Calculated properties

ordered Hf₁.₅Ti₀.₅Rh (P4mm, no. 99), -1.5% isotropic strain within the (001) plane by r2SCAN (remark: without LO-TO splitting) → highest zone-center phonon frequency 272 cm⁻¹
La₃YBi₄ (Cmmm, no. 65), sheared by +2.25% between the [100] and [001] axes by PET-OMat-S (machine-learned potential) (remark: without LO-TO splitting) → highest zone-center phonon frequency 140 cm⁻¹
Be₂Hg₂ZnS₅ (I-4m2, no. 119), [110] axis strained uniaxially by -1.2% by PBEsol (remark: without LO-TO splitting) → highest zone-center phonon frequency 567 cm⁻¹
WC-type NbN (P-6m2), +1.5% shear strain between [11-20] and [1-100] by PBEsol (remark: without LO-TO splitting) → highest zone-center phonon frequency 547 cm⁻¹
ordered Mg₃Al₀.₅Ga₀.₅ (P4/mmm, no. 123) by PET-OMat-S (machine-learned potential) (remark: without LO-TO splitting) → highest zone-center phonon frequency 256 cm⁻¹
beta-molybdenum digermanide by PBEsol (remark: without LO-TO splitting) → highest zone-center phonon frequency 268 cm⁻¹
Si2C3 (C2/m) by PBEsol (remark: without LO-TO splitting) → highest zone-center phonon frequency 957 cm⁻¹
anti-K2NiF4-type Ca₄Bi₂O by MACE-MPA-0 (machine-learned potential) (remark: without LO-TO splitting) → highest zone-center phonon frequency 275 cm⁻¹
CaPtAgGe₂ (F222, no. 22), cell parameters taken from SrPtAgGe₂ by HSE06 (remark: without LO-TO splitting) → highest zone-center phonon frequency 217 cm⁻¹
Ba₂AuCu (R3m, no. 160) by HSEsol (remark: without LO-TO splitting) → highest zone-center phonon frequency 136 cm⁻¹
CaFe₂Si₂N (I4/mmm, no. 139) by r2SCAN (remark: without LO-TO splitting) → highest zone-center phonon frequency 967 cm⁻¹
Ga₂AlPSb₂ (Imm2, no. 44) by PET-OMAD-S (machine-learned potential) (remark: without LO-TO splitting) → highest zone-center phonon frequency 377 cm⁻¹
magnesium carbonate (P321, no. 150), [0001] axis strained uniaxially by +2% by PBEsol (remark: without LO-TO splitting) → highest zone-center phonon frequency 1451 cm⁻¹ [lab value: unstrained MgCO3 (R-3c): highest zone-centre phonon = 1446 cm⁻¹ (single crystal, Raman)]
In₃Al₄P₃As₄ (R3m, no. 160) by PBEsol (remark: without LO-TO splitting) → highest zone-center phonon frequency 437 cm⁻¹
tetragonal germanium phosphide (I4mm, no. 107) by PET-OMAD-S (machine-learned potential) (remark: without LO-TO splitting) → highest zone-center phonon frequency 327 cm⁻¹ [lab value: GeP (C2/m): highest zone-centre phonon = 375 cm⁻¹ (single crystal, polarised Raman)]
Ti₂TaCu₆ (P6/mmm, no. 191) by PBEsol (remark: without LO-TO splitting) → highest zone-center phonon frequency 273 cm⁻¹
K2MgZnSTe2 (Cm), on the lattice of K2ZnCdSTe2 by r2SCAN (remark: without LO-TO splitting) → highest zone-center phonon frequency 370 cm⁻¹
ordered Hf₀.₇₅Ti₀.₂₅C (Pm-3m, no. 221) by HSE03 (remark: without LO-TO splitting) → highest zone-center phonon frequency 623 cm⁻¹
wurtzite gallium(III) nitride, +1% isotropic strain within the (10-10) plane by WC (remark: without LO-TO splitting) → highest zone-center phonon frequency 661 cm⁻¹ [lab value: unstrained GaN (P63mc): highest zone-centre phonon = 692 cm⁻¹ (300 K, inelastic x-ray scattering)]
SrLaZn3In (P3m1) by PBEsol (remark: without LO-TO splitting) → highest zone-center phonon frequency 180 cm⁻¹
Sc₂Au₃Zn (P-3m1, no. 164) by PET-OMat-S (machine-learned potential) (remark: without LO-TO splitting) → highest zone-center phonon frequency 222 cm⁻¹
Zn₇Sn₃ (C2/m, no. 12) by PET-OMat-S (machine-learned potential) (remark: without LO-TO splitting) → highest zone-center phonon frequency 193 cm⁻¹
Cu6Ga2N (Fm-3m) by LDA (remark: without LO-TO splitting) → highest zone-center phonon frequency 495 cm⁻¹
GaNbO4 (F-43m), +0.75% uniaxial strain along [110] by r2SCAN (remark: without LO-TO splitting) → highest zone-center phonon frequency 1029 cm⁻¹